Computed values

stannite Cu2HgSiTe4 [I-42m, No. 121], uniaxial strain ε = +1.6% along [100] by LDA (remark: doubtful: the gap is so narrow that the bands may be crossed or inverted) => calculated electronic band gap 0.09 eV
Zr2Ag3Ge [Pmm2] by N12 => calculated electronic band gap 0.00 eV
orthorhombic ScGe2 [Cmcm, No. 63] by r²SCAN => E_form -0.59 eV atom⁻¹
tetragonal LaC2 [I4/mmm, No. 139] by HSE06 => volume per atom 16.9 A^3/atom [experimental value: volume 16.95 Å³/atom (diffraction)]
orthorhombic MgSc2In [Cmcm, No. 63] by HSE06 => volume per atom 22.4 A^3/atom
tetragonal MgBeGe2As4 [I-4, No. 82] by GGA-PBEsol => volume per atom 22.0 A^3/atom
trigonal Mg4CdZnO6 [P-3m1, No. 164], uniaxial strain ε = -2.4% along [0001] by HSE06 => calculated smallest valence-to-conduction band gap at the same k-point 4.054 eV
GaNbO4 [C2/m] by r²SCAN+D3(BJ)-ATM (remark: doubtful: it includes the strain energy of another functional's geometry) => E_form -2.58 eV atom⁻¹
tetragonal HgGa2Se4 [P-42m, No. 111] by HISS => calculated electronic band gap 2.00 eV [experimental value: HgGa2Se4 (I-4): band gap 1.95 eV]
rhombohedral PtNi2Ge4 [R-3m, No. 166] by LDA => E_form -0.37 eV atom⁻¹
rhombohedral RhPtO2 [R-3m, No. 166] by r²SCAN+rVV10 => electronic density of states near the Fermi level (within about 0.4 eV) 0.147 states/eV per atom
tetragonal PtNiGe [P4/nmm, No. 129] by PBEsol+DMFT => largest local d moment surviving at long times in the paramagnet 0.030 Bohr magnetons, maximum instantaneous local moment of a d shell 0.960 Bohr magnetons, mass enhancement factor 1.119
ZnGa2SiN4 [I-42m], on the lattice of ZnGa2GeN4 by GW (G₀W₀@HSE06) => calculated electronic band gap 4.07 eV
monoclinic K2NaH2F [Cm, No. 8], +1.2% (001) biaxial strain by HSE06 => calculated electronic band gap 4.32 eV
fluorite-type YH2 by GGA-PBEsol => volume per atom 11.4 A^3/atom [experimental value: volume 12.02 Å³/atom (diffraction)]
tetragonal V2Ru3Zn [P4/mmm, No. 123] by rev-vdW-DF2 => volume per atom 13.5 A^3/atom